In the lab, Si (Ia-3) shows a volume of 18.26 Å³/atom (diffraction). At the r2SCAN level, elemental silicon-III shows an average volume per atom of 18.3 Å³ per atom.
At the MACE-MPA-0+D3(BJ) (machine-learned potential) level, Hf3ZrS3Se5 [P3m1] shows a formation energy per atom of -1.50 eV atom⁻¹.
At the EAM (force field) level, CoPtPdNi [Pm] shows an average volume per atom of 12.9 Å³ per atom.
At the PET-OMat-S (machine-learned potential) level, GdY [R-3m] (remark: not the ground state) shows a frequency of the lowest Γ-point optical mode (negative values denote imaginary frequencies) of 52.07 cm⁻¹.
According to PBE, Au2InSnSb2 [R3m] has a N(E) within ~0.2 eV of EF of 0.438 states/eV per atom.
According to PBE, aluminum orthoniobate [P-4m2] (at 10 GPa) (remark: doubtful) has an effective mass of electrons of 0.72 m_0.
When unstrained SiO2 (P3221) is measured, the volume is 12.56 Å³/atom (diffraction). According to Vashishta (force field), silicon(IV) oxide [Pna2_1] (+1.5% biaxial strain in the (001) plane) has an average volume per atom of 14.5 Å³ per atom.
Experiment gives Rh (Fm-3m) at ambient pressure a volume of 13.75 Å³/atom (diffraction). At the PBE level, Rh [Fm-3m] (at 2.5 GPa) shows an average volume per atom of 13.9 Å³ per atom.
According to PBEsol, GeSi5N8 [Pm] (-3% biaxial strain in the (001) plane) has a calculated minimum direct band gap of 4.201 eV.
Experimentally, Co (P63/mmc) has a saturation moment per atom of 1.71 μB. According to PBEsol, ε-cobalt metal [P4_132] has a magnetic moment per atom of 1.60 Bohr magnetons per atom.
At the LDA level, vanadium(V) oxide arsenate [P-1] (+1% biaxial strain in the (001) plane) (remark: doubtful) shows an effective mass of electrons of 5.23 m_0.
In the lab, CsPbI3 (Pnma) shows a volume of 44.51 Å³/atom (295 K, diffraction). According to PBEsol+D3, cubic caesium lead iodide has an average volume per atom of 47.6 Å³ per atom.
At the PET-OMat-S (machine-learned potential) level, HfTaC2 [P4/mmm] shows an average volume per atom of 11.8 Å³ per atom.
At the LDA level, a sheet of MoS2 shows a calculated band gap of 1.66 eV.
According to PBE+D3(BJ), InGa3Te2Se2 [P3m1] (-2% uniaxial strain along [0001]) (remark: without LO-TO splitting) has a highest phonon wavenumber at q = 0 (without LO–TO splitting) of 283 cm⁻¹.
According to PBEsol, InGa2Al2P5 [R3m] (-1.5% biaxial strain in the (11-20) plane) has a relative change in the (11-20) interplanar spacing of 1.016 %.
At the WC level, La2FeAlO6 [Fm-3m] shows a magnetic moment per atom of 0.38 Bohr magnetons per atom.
In experiments on Ge2Bi2Te5 (P-3m1), the formation enthalpy is -210 kJ/mol (powder, 298 K, EMF of concentration cells). At the LDA level, Ge2Bi2Te5 [Cm] (remark: doubtful: it includes the strain energy of another functional's geometry) shows a formation energy per atom of -0.06 eV atom⁻¹.
In experiments on Pt (Fm-3m), the volume is 15.09 Å³/atom (diffraction). According to GFN1-xTB (tight binding), platinum has an average volume per atom of 17.3 Å³ per atom.
Measurements on NiSi (Pnma) find a formation enthalpy of -0.447 eV/atom. According to PBEsol, B2 NiSi [Pm-3m] has a formation energy per atom of -0.39 eV atom⁻¹.
At the PBEsol level, RuCo2NiSi8 [P2/m] (+0.5% biaxial strain in the (001) plane) shows an average volume per atom of 13.2 Å³ per atom.
According to r2SCAN, Mo3ReS4Se4 [P3m1] has a magnetic moment per atom of 0.06 Bohr magnetons per atom.
According to LDA, In3Ga5N8 [Pm] has a calculated minimum direct band gap of 0.860 eV.
At the PBE level, Sc3GaN4 [Pm-3m] (on the lattice of Sc3InN4) shows a B0 of 146 GPa.